DFT results

| Crystal | Space group | Method | Average volume per atom [A^3/atom] | experiment |
|---|---|---|---|---|
| SrPbSn₂O₆ | I-42m, no. 121 | GGA-PBEsol | 13 | - |
| HfVO₄ | Cmmm, no. 65 | CHGNet 0.3.0 (machine-learned potential) | 11 | - |
| Cs2NaInF6 | Fm-3m | MACE-MPA-0 (machine-learned potential) | 19 | volume = 17.65 Å³/atom (diffraction) |
| InSb₃Se₃Te₃ | R3m, no. 160 | rev-vdW-DF2 | 30 | - |